Computed values

| compound | space group | system | theory | bulk modulus [GPa] | experiment |
|---|---|---|---|---|---|
| Co₆FeMn | Fm3̄m | - | GGA-PBE | 142 | - |
| Ga₂O₃ | P3̄m1 | - | GGA-PBE | 52 | Ga2O3 (β, C2/m): bulk modulus = 202 GPa |
| spinel ZnGa2O4 | Fd-3m | - | PBEsol+D3 | 195 | bulk modulus = 233 GPa (spinel) |
| MoIn | Pm3̄m | - | GGA-PBE | 146 | - |
| GaTlS₂ | P6̄m2 | - | PET-OMat-S+D3(BJ) (machine-learned potential) | 32 | - |
| Y3Sc3InN7 | R3m | - | PET-OMat-S (machine-learned potential) | 167 | - |
| PbTlI₃ | Pm3̄m | - | PET-OMat-S (machine-learned potential) | 15 | - |
| full-Heusler InFeCo₂ | - | - | SevenNet-0 (machine-learned potential) | 197 | - |
| rock-salt CdO | - | lattice parameters set to CaO values | GGA-PBE | 107 | CdO (Fm-3m): bulk modulus = 147 GPa (powder, high-pressure X-ray diffraction) |
| zinc-blende GaSb | - | - | GGA-PBE | 45 | bulk modulus = 56.3 GPa (zincblende) |
| CsCl-type HgLi | - | - | PBE+D3(BJ) | 43 | - |
| Fe2CoNi | P4/mmm | - | EAM (force field) | 141 | - |